{"compound": "TaMoS₃Te", "space_group": "P3m1, No. 156", "system": "ε_biax = +1% in the (0001) plane", "method": "OFR2", "magnetic moment per atom [μ_B/atom]": 0.13}
{"compound": "Pb₇S₂Se₂Te₃", "space_group": "C2/m, No. 12", "method": "r2SCAN meta-GGA", "ΔEf [eV/atom]": -0.59}
{"compound": "PrAuPb", "space_group": "P6₃mc, No. 186", "method": "r2SCAN meta-GGA", "remark": "doubtful: the cell isn't fully relaxed", "N(E) within ~0.2 eV of EF [states/eV per atom]": 1.468, "spin polarization near the Fermi level [%]": 88.59, "highest spin moment of any atom [Bohr magnetons]": 2.188}
{"compound": "SnSiGe₄N₈", "space_group": "Pm, No. 6", "method": "DFT (PBEsol)", "arithmetic mean of the Voigt and Reuss shear moduli [GPa]": 68.63, "Hill-averaged Young's modulus [GPa]": 176.9, "maximum zone-centre phonon frequency ω_max of the modelled cell [1/cm]": 925.1, "ΔH_mix relative to SnSi₅N₈ (Pm) and SnGe₅N₈ (Pm) [meV atom⁻¹]": 17.51, "Poisson's ratio (Hill)": 0.289, "Vickers hardness HV from an empirical formula [GPa]": 10.36}
{"compound": "In₂Al₄N₃As₃", "space_group": "P3m1, No. 156", "system": "in the Ga₂Al₄N₃As₃ lattice", "method": "DFT (PBEsol)", "calculated energy gap [eV]": 0.00}
{"compound": "CrFeCoSn", "space_group": "F-43m", "method": "r2SCAN meta-GGA", "remark": "doubtful: the cells may be in different spin or electronic states, so their differences needn't come from the stated change; without LO-TO splitting", "ω_max(Γ) [1/cm]": 243}
{"compound": "TiVSi2C4", "space_group": "Pm", "method": "r2SCAN-L", "N(E) within ~0.4 eV of EF [states/eV per atom]": 0.439, "ΔH_mix relative to TiSi₃C₄ (Pmm2) and TiV₃C₄ (Pmm2) [meV atom⁻¹]": 80.93}
{"compound": "In₂Al₃P₃Sb₂", "space_group": "R3m, No. 160", "system": "in the Ga₂Al₃P₃Sb₂ lattice", "method": "PET-OMAD-S (machine-learned potential)", "remark": "without LO-TO splitting", "ω_max(Γ) [1/cm]": 463}
{"compound": "LiRuF₆", "space_group": "P312, No. 149", "system": "ε_biax = +2.4% in the (0001) plane", "method": "HSE06 hybrid DFT", "remark": "without LO-TO splitting", "ω_max(Γ) [1/cm]": 670}
{"compound": "SrPtZn", "space_group": "P6₃/mmc, No. 194", "system": "in the BaPtZn lattice", "method": "r2SCAN meta-GGA", "free-carrier plasma energy averaged over all directions [eV]": 4.965, "unscreened plasma energy in the basal plane [eV]": 5.376, "Drude plasma frequency for light polarized along c [eV]": 4.018, "ρ0λ averaged over transport directions [10⁻¹⁶ Ω m²]": 17.02, "in-plane ρλ product [10⁻¹⁶ Ω m²]": 14.96, "ρλ along the c-axis [10⁻¹⁶ Ω m²]": 23.50}
{"compound": "GaAlO₃", "space_group": "R32, No. 155", "method": "HSE06 hybrid DFT", "calculated direct band gap [eV]": 6.173, "measured": "GaAlO3 (alloy, R-3c): band gap = 6.45 eV (film, XPS energy-loss onset)"}
{"compound": "rocksalt titanium carbide", "system": "uniaxial strain ∥ [001]: +0.75%", "method": "PET-MAD-S 1.6 (machine-learned potential)", "cell volume per atom [Å^3/atom]": 10.3, "measured": "unstrained TiC (Fm-3m): volume = 10.13 Å³/atom (diffraction)"}